DFT results

We ran EAM (force field) on Ta2WMo2 (Fmmm) (-0.8% uniaxial strain along [001]) and found that its V/N is 16.4 Å³/atom.

We ran PET-MAD-S 1.6 (machine-learned potential) on rhombohedral ordered Zr0.5Ti0.5N (R-3m) and found that its V/N is 10.8 Å³/atom.

We ran PET-MAD-S 1.6 (machine-learned potential) on monoclinic InGaAl4N6 (Cm) (-1% (010) biaxial strain) and found that its V/N is 11.2 Å³/atom.

We ran MACE-MPA-0 (machine-learned potential) on rhombohedral Ti5Al2C3 (R-3m) (-3% (0001) biaxial strain) and found that its V/N is 12.6 Å³/atom.

We ran DFT-r2SCAN on rhombohedral ordered Hf0.25Zr0.75Se2 (R-3m) and found that its V/N is 22.4 Å³/atom.

We ran PBE+U on MgCoSiO4 (Pnma) and found that its V/N is 10.7 Å³/atom.

We ran DFT-PBEsol on Ga3AlN4 (Cm) (-3% uniaxial strain along [001]) and found that its V/N is 11.0 Å³/atom.

When orthorhombic SiO2 (silicon dioxide) (Ima2) (+1% (001) biaxial strain) is calculated with PET-OMat-S (machine-learned potential), the V/N is 18.8 Å³/atom. Experiment gives unstrained SiO2 (P3121) a volume of 12.58 Å³/atom (diffraction).

We ran PBE+U on orthorhombic CsBaFeO3 (Cmce) and found that its V/N is 20.0 Å³/atom.

When hexagonal ordered WGe0.5Si0.5 (P-6m2) is calculated with revPBE, the V/N is 15.8 Å³/atom.

When trigonal CdHgSSe (P3m1) (under uniaxial strain of +0.75% in the [11-20] direction) is calculated with PET-OMat-S (machine-learned potential), the V/N is 28.5 Å³/atom.

When tetragonal CaPbZr2O6 (P4/mmm) is calculated with DFT-PBEsol, the V/N is 14.0 Å³/atom.

When hexagonal SiS2 (silicon disulfide) (P6222) is calculated with DFT-PBEsol, the V/N is 26.0 Å³/atom. In the lab, SiS2 (I-42d) shows a volume of 21.34 Å³/atom (diffraction).

We ran PBE+U on Rb2VFeF8 (P2/c) and found that its V/N is 16.2 Å³/atom.

We ran PET-OMAD-S (machine-learned potential) on rhombohedral TiNi (nickel titanium) (R-3m) (at p = 9 GPa) and found that its V/N is 12.4 Å³/atom. In experiments on TiNi (P21/m) at ambient pressure, the volume is 13.73 Å³/atom (diffraction).

We ran DFT-PBE on rhombohedral CoNiSi4 (R-3m) (under uniaxial strain of +4.5% in the [0001] direction) and found that its V/N is 13.3 Å³/atom.

We ran SevenNet-0 (machine-learned potential) on hexagonal Ta5P6 (P63/mcm) and found that its V/N is 16.8 Å³/atom.

We ran PBE+D3(BJ) on trigonal WMoSSe3 (P3m1) and found that its V/N is 19.2 Å³/atom.

When γ-trilithium arsenate (-0.75% (001) biaxial strain) is calculated with DFT-PBE, the V/N is 11.0 Å³/atom.

We ran PW91 on TiGeO4 (Cmmm) and found that its V/N is 10.2 Å³/atom.

When Ni (nickel) (-1% (111) biaxial strain) is calculated with MACE-MPA-0 (machine-learned potential), the V/N is 10.8 Å³/atom. Measurements on unstrained Ni (Fm-3m) find a volume of 10.94 Å³/atom (293 K, diffraction).

When orthorhombic ordered AlP0.25As0.75 (Pmm2) (+1% (001) biaxial strain) is calculated with GFN1-xTB (tight binding), the V/N is 21.7 Å³/atom.

We ran PET-MAD-S 1.6 (machine-learned potential) on trigonal TiNbAlC (P-3m1) (+1.5% (0001) biaxial strain) and found that its V/N is 14.5 Å³/atom.

When AgI (Fm-3m) (+0.8% biaxial strain in the (001) plane) is calculated with PBE+D3, the V/N is 28.7 Å³/atom. As measured, unstrained AgI (P6mm) has a volume of 34.45 Å³/atom (diffraction).

We ran DFT-PBEsol on trigonal Ti4In2CN (P-3m1) (under uniaxial strain of +3% in the [11-20] direction) and found that its V/N is 14.6 Å³/atom.

When cubic ordered Sn0.25Si0.75C (P-43m) (under uniaxial strain of -0.5% in the [111] direction) is calculated with DFT-PBEsol, the V/N is 11.5 Å³/atom.

We ran DFT-PBEsol on monoclinic Rb2N2O3S3 (Pm) and found that its V/N is 21.8 Å³/atom.

When trigonal ordered InSe0.25S0.75 (P3m1) is calculated with DFT (LDA), the V/N is 25.7 Å³/atom.

We ran DFT (LDA) on monoclinic SnSi2O6 (C2) (under uniaxial strain of -1% in the [100] direction) and found that its V/N is 13.4 Å³/atom.

We ran DFT-r2SCAN on NbMo3N4 (P2/m) and found that its V/N is 10.2 Å³/atom.

When TiCo2Al2 (I4/mmm) (+2% biaxial strain in the (001) plane) is calculated with EAM (force field), the V/N is 14.4 Å³/atom.

We ran SevenNet-0 (machine-learned potential) on A15 Ta3Au (-3% (110) biaxial strain) and found that its V/N is 17.8 Å³/atom. When unstrained Ta3Au (Pm-3n) is measured, the volume is 17.78 Å³/atom (diffraction).